* Cs2CrOF4 (space group Cmcm): r2SCAN highest spin magnetic moment among all atomic sites 2.020 μ_B
* ordered Al0.5Ga0.5P (space group F-43m): r2SCAN (remark: doubtful: it includes the strain energy of another functional's geometry) enthalpy of formation -0.63 eV per atom
* BeZn2SSe2 (space group P3m1): PET-OMat-S (machine-learned potential) enthalpy of formation -0.72 eV per atom
* LiNO3 (space group R3m): rVV10 calculated band-gap energy 2.31 eV
* hafnium germanate (space group P-4m2), at 20 GPa: PBE lattice constant a 3.365 angstrom, lattice parameter c 5.169 angstrom, D_calc 8.940 g cm⁻³
* molybdenum trioxide, free-standing 2D crystal, biaxial in-plane strain ε = +1.5%: PBE ionisation energy 8.59 eV
* Bi-IV (space group Cmce), +0.75% biaxial strain in the (100) plane: PBEsol mean atomic volume 30.9 Å³/atom; vs lab value: unstrained Bi (R-3m): volume 35.38 Å³/atom (diffraction)
* ordered Sn0.5Ge1.5Pb (space group I-4m2): PBEsol mean atomic volume 30.6 Å³/atom
* Ti2AgIn (space group P4mm), under uniaxial strain of -1% in the [100] direction: r2SCAN+rVV10 electronic DOS in a window of about ±0.2 eV centered on the Fermi energy 0.881 states/eV per atom, avg. Fermi velocity vF 2.877 10⁵ m/s
* ordered Hf0.5Zr0.5Ni3 (space group P-6m2), -1.5% isotropic strain within the (10-10) plane: PBEsol electronic DOS in a window of about ±0.2 eV centered on the Fermi energy 0.249 states/eV per atom, strain energy per atom 6.535 meV/atom, direction-averaged in-plane stress σip (positive for tension) -5.554 GPa
* Pb2Si3 (space group C2/m): PET-OMat-S (machine-learned potential) bulk modulus K 49 GPa
* ordered ScAl0.5Ga0.5O3 (space group Cm), -2.4% isotropic strain within the (010) plane: optB88-vdW conduction-band effective mass 0.55 m_e